Calculated properties

Q: What does DFT-PBE give for WMoRu6 [P-6m2] (-1.5% biaxial strain in the (11-20) plane)?
A: The volume is 14.0 Å³/atom.

Q: What does DFT-PBEsol give for ZrSiO$_4$ [P2]?
A: The volume is 18.9 Å³/atom.
Experimentally, ZrSiO4 (I41/amd) has a volume of 10.93 Å³/atom (diffraction).